Q: What does HSE06 give for Be3WN4 (I-42m, no. 121)?
A: The V/N is 8.9 Å3/atom.

Task: estimate the r²SCAN+U result for MgV4O10 (P-1, no. 2).
Answer: V/N 12.1 Å3/atom

Task: estimate the r²SCAN result for Lu3Bi13O24 (R3).
Answer: V/N 17.1 Å3/atom

Q: What does r²SCAN give for Ba2(AsO4)Cl (Pbcm)?
A: The V/N is 20.6 Å3/atom.

Q: What does r²SCAN give for TiNiZn2 (Fm-3m, no. 225)?
A: The V/N is 13.1 Å3/atom.

Task: estimate the r²SCAN+rVV10 result for NiGeO4 (Pnma).
Answer: V/N 9.2 Å3/atom

Task: estimate the r²SCAN+rVV10 result for CsB4H (I4/mmm, no. 139).
Answer: V/N 13.3 Å3/atom

Q: What does r²SCAN+U give for Cu3GeTa3O11 (R-3c)?
A: The V/N is 11.1 Å3/atom.

Q: What does r²SCAN+U+rVV10 give for BC9N2 (Cm, no. 8)?
A: The V/N is 9.1 Å3/atom.

Q: What does r²SCAN+U give for Ni19FeO20 (C2/c, no. 15)?
A: The V/N is 9.2 Å3/atom.

Task: estimate the r²SCANh result for ZnAl31As31Po (R3m, no. 160).
Answer: V/N 23.0 Å3/atom

Q: What does r²SCAN+U give for NaSr7Cu4(AsO4)7(SO4) (Pm, no. 6)?
A: The V/N is 15.2 Å3/atom.

Q: What does HSE06 give for CuGaAlO2(PO4) (Cc, no. 9)?
A: The V/N is 18.4 Å3/atom.

Q: What does r²SCAN give for Co2Pt6B (Fm-3m)?
A: The V/N is 14.2 Å3/atom.

Q: What does r²SCAN give for Ti8P9 (P-3m1)?
A: The V/N is 15.9 Å3/atom.

Measurements on Ta2C (P-3m1) find a volume of 13.77 Å³/atom (293 K, diffraction).
Task: estimate the r²SCAN result for Ta2C (P3m1, no. 156).
Answer: V/N 13.8 Å3/atom

Q: What does HSE06 give for Zn3Sb2O3F6 (I-43m, no. 217)?
A: The V/N is 20.5 Å3/atom.

Task: estimate the r²SCAN result for Ir2TaGa (I4/mmm, no. 139).
Answer: V/N 15.0 Å3/atom

When LaAlO3 (Pm-3m) is measured, the volume is 11.08 Å³/atom (diffraction).
Q: What does r²SCAN give for LaAlO3 (I4/mcm, no. 140)?
A: The V/N is 10.9 Å3/atom.

Task: estimate the r²SCAN+rVV10 result for GdBi7MnGe7Te20 (Cm).
Answer: V/N 31.2 Å3/atom

Task: estimate the r²SCAN result for ScHf2N3 (P-3m1, no. 164).
Answer: V/N 11.5 Å3/atom

Q: What does HSE06 give for MgZnPBr (Pna21, no. 33)?
A: The V/N is 29.1 Å3/atom.

Task: estimate the r²SCAN result for La4Ni2O9 (P42/nnm).
Answer: V/N 12.7 Å3/atom

Q: What does r²SCAN give for Cs4ZrTiAs4 (I-4, no. 82)?
A: The V/N is 36.2 Å3/atom.

Task: estimate the r²SCAN result for Co6NbTe3 (P63/m).
Answer: V/N 17.4 Å3/atom

Q: What does HSE06 give for Ga4Al2O9 (C2/m, no. 12)?
A: The V/N is 10.1 Å3/atom.

Task: estimate the r²SCAN result for AgGaSnF7 (Imma, no. 74).
Answer: V/N 15.8 Å3/atom

As measured, V2O3 (R-3c) has a volume of 9.91 Å³/atom (diffraction).
Q: What does r²SCAN+rVV10 give for corundum-type V2O3?
A: The V/N is 9.8 Å3/atom.

Q: What does PBEsol give for Sc3Hf11C13 (R-3m, no. 166)?
A: The V/N is 12.7 Å3/atom.

Q: What does r²SCAN+rVV10 give for CaCdTe2 (R-3m, no. 166)?
A: The V/N is 30.0 Å3/atom.

Task: estimate the r²SCAN result for CoNi3GaGe3 (Pm, no. 6).
Answer: V/N 13.2 Å3/atom

Task: estimate the r²SCAN result for NaTaN2 (R3).
Answer: V/N 18.7 Å3/atom